DFT (r2SCAN) run on ordered TiSn0.5Si1.5 [C222_1, #20] finished: cell volume per atom = 15.8 Å³ per atom
HSE06+D3 run on HgGaSbTe [R3m, #160] finished: cell volume per atom = 30.3 Å³ per atom
rev-vdW-DF2 run on AlAsSe3 [Cmc21] finished: cell volume per atom = 22.8 Å³ per atom
DFT (r2SCAN) run on Ca2Pd4Ge3 [Cmce, #64] finished: cell volume per atom = 18.0 Å³ per atom
r2SCAN0 run on BaMg2(PO4)2 [P-3] finished: cell volume per atom = 15.1 Å³ per atom
hybrid DFT (HSE06) run on Ca2La2O5 [Cmce, #64] finished: cell volume per atom = 14.7 Å³ per atom
r2SCAN+U+rVV10 run on MgCr2F12 [P-1, #2] finished: cell volume per atom = 11.8 Å³ per atom
r2SCAN+U run on Li2Ni3AlO6 [C2, #5] finished: cell volume per atom = 8.6 Å³ per atom
DFT (r2SCAN) run on Co2AlGe2 [P-3m1, #164] finished: cell volume per atom = 13.2 Å³ per atom
DFT (r2SCAN) run on PbAl2S4 [Cccm, #66] finished: cell volume per atom = 23.4 Å³ per atom
DFT (r2SCAN) run on NaGaCl4 [P2_12_12_1, #19] finished: cell volume per atom = 26.1 Å³ per atom
r2SCAN+rVV10 run on anti-CdI2-type Ta2C finished: cell volume per atom = 13.7 Å³ per atom; vs expt.: volume 13.77 Å³/atom (293 K, diffraction)
r2SCAN+rVV10 run on ScPtIn [P-62m, #189] finished: cell volume per atom = 19.2 Å³ per atom
DFT (r2SCAN) run on LaSc3Se6 [P21/m] finished: cell volume per atom = 24.3 Å³ per atom
hybrid DFT (HSE06) run on Ba2(C3O3N3)(OCN) [P-1, #2] finished: cell volume per atom = 14.9 Å³ per atom; vs expt.: volume 13.70 Å³/atom (293 K, diffraction)
DFT (r2SCAN) run on Zr2Nb2C3 [C2/m] finished: cell volume per atom = 13.8 Å³ per atom